Computed values

| Crystal | Symmetry | System | Functional | Remark | Result | expt. |
|---|---|---|---|---|---|---|
| Ti3Al5 | P4/mmm | - | r2SCAN meta-GGA | - | E_f -0.32 eV per atom | - |
| LiPr2(CN2)2F3 | C2/c | - | r2SCAN meta-GGA | - | E_f -2.06 eV per atom | - |
| InNaS2 | R-3m | - | HSE06+D3 | - | E_f -1.10 eV per atom | - |
| V3CAs | Cmcm | - | GGA-PBEsol | - | incompressibility 209 GPa | - |
| Sr5Ge2N6 | C2/c | - | r²SCAN+rVV10, without spin-orbit coupling, over all directions | - | electron effective mass m* 0.31 m_e | - |
| post-perovskite SnCaO3 | - | - | r2SCAN meta-GGA | - | crystal density 5.64 g/cm^3; decomposition energy (negative if stable) 33 meV atom⁻¹; cohesive energy per atom 5.24 eV per atom | SnCaO3 (perovskite type, Pnma): density 5.572 g/cm³ (X-ray cell volume) |
| Mo2Ni6P3 | Pmmn | (010) surface | r2SCAN meta-GGA | on the Ni side of (010), next to Ni | r²SCAN barrier height ΔE‡ for dissociating adsorbed H2 0.07 eV | - |
| (100) Al2Lu6C surface | Fm-3m | - | r²SCAN+rVV10 | - | E_surf 1.40 J m-2 | - |
| Ge5Si11 | P1 | - | r2SCAN meta-GGA | - | mean atomic volume 20.9 Å³ per atom | - |
| PdO2 | P4_2/mnm | - | r2SCAN meta-GGA | the magnetic order is undecided | site magnetic moment (max.) 0.05 Bohr magnetons; magnetisation μ0M 0.05 T; unsigned degree of spin polarisation at EF 29 %; E(lowest non-FM order) − E(FM) 0.0 meV per magnetic atom | - |
| ULa6O12 | R-3 | - | r²SCAN+rVV10 | - | crystal density 6.69 g/cm^3; decomposition energy (negative if stable) -39 meV atom⁻¹; cohesive energy per atom 7.22 eV per atom | - |
| (21-30) ZnAgZr surface | P6_3/mmc | - | r2SCAN meta-GGA | - | E_surf 1.72 J m-2 | - |
| BiCu3S4 | I-42m | - | r2SCAN meta-GGA | - | mean atomic volume 20.2 Å³ per atom | - |
| Ag3CaBa | Cmcm | - | r²SCAN+rVV10 | - | total magnetic moment per atom 0.00 μB/atom | - |
| (112) CeSi2 surface | I4_1/amd | - | BEEF-vdW, on RPBE's structures | - | ΔE_ads of H* (DFT, BEEF-vdW) -0.05 eV; BEEF-vdW adsorption energy of CO -0.59 eV; difference in adsorption energies (H minus CO) at the BEEF-vdW level 0.54 eV | - |
| Lu3S4 | I4/mmm | - | r2SCAN meta-GGA | - | incompressibility 87 GPa | - |
| (021) Pd8Fe3 surface | Cmmm | - | r2SCAN meta-GGA | - | E_surf 1.93 J m-2 | - |
| ordered CdTe0.2S0.8 | I-4m2 | - | HSE06 hybrid DFT | - | mean atomic volume 27.3 Å³ per atom | - |
| Tb16FeP15 | Im-3m | - | r2SCAN meta-GGA | 4f moments left out; the magnetic order is undecided | total magnetic moment per atom 0.09 μB/atom | - |
| Pd6CuSb | C2/m | - | r2SCAN meta-GGA | - | mean atomic volume 15.2 Å³ per atom | - |
| ZrZnCs2Se4 | Fddd | - | the study of doping limits (r²SCAN+rVV10, against HSE06's band edges) | - | n-type doping limit below the conduction band minimum 0.831 eV; lowest Fermi level attainable by p-type doping, referenced to the VBM 0.07 eV | - |
| (107) Cu4Ti3 surface | I4/mmm | - | r2SCAN meta-GGA | - | E_surf 2.16 J m-2 | - |
| Sr4NaB3N6 | Im-3m | - | r2SCAN meta-GGA | - | mean atomic volume 15.3 Å³ per atom | volume 15.48 Å³/atom (diffraction) |
| wurtzite CdSe | P63mc | interstitial Li | a hydrogen-like model (on r²SCAN's band mass) | a hydrogen-like estimate | donor level below the CBM 0.02 eV; depth of the deepest CTL from the closest band edge 0.02 eV | - |
| EuGe2-type CaSi2 | - | - | r²SCAN+rVV10 | - | E_f -0.43 eV per atom | CaSi2 (6-layer polytype, R-3m): formation enthalpy -113.4 kJ/mol (powder, 298 K, Knudsen effusion mass spectrometry and microbalance) |
| MgNa2GeO4 | Pc | - | HSE06 hybrid DFT | - | theoretical electronic band gap 5.16 eV | - |
| Au2BaO4 | I4_1/a | - | r²SCAN+U | - | theoretical electronic band gap 1.84 eV | - |
| ordered Sc0.125Ga0.875N | Cm | - | r²SCAN's harmonic phonons | - | band gap shift due to zero-point motion in a fixed cell, with phonons from r2SCAN -211 meV; electron–phonon band gap shift at 300 K from r2SCAN phonons, excluding thermal expansion -270 meV | - |
| (100) V4Ra3O13 surface | C2/c | - | G0W0@r²SCAN, with the vacuum from r²SCAN | about 2.1 eV more on a face of like energy | electron affinity χ of the lowest-energy surface from G_0W_0 1.39 eV; ionisation energy of the most stable surface (G₀W₀) 6.90 eV | - |
| Fe13Ge2 | P-1 | - | r2SCAN meta-GGA | - | E_f -0.04 eV per atom | - |
| Pd2B | P-3m1 | - | r2SCAN meta-GGA | - | crystal density 9.68 g/cm^3; cohesive energy per atom 4.98 eV per atom; total density of states (TDOS) at EF 0.296 per eV per atom | Pd2B (orthorhombic, Pnnm): density 9.93 g/cm³ (theoretical density) |
| Ga6Ni4Nd | P-6m2 | - | r2SCAN meta-GGA | - | E_f -0.47 eV per atom | - |